How well do first-principles methods describe Ba3Sc(CO3)F7 (Cmcm)?

### Volume
| source | value | notes |
|---|---|---|
| r2SCAN | 15.37 Å³/atom | calculated |
| r2SCAN+rVV10 | 15.09 Å³/atom | calculated |
| HSE06+D3 | 15.07 Å³/atom | calculated |
| HSE06 | 15.57 Å³/atom | calculated |
| measured | 15.43 Å³/atom | diffraction |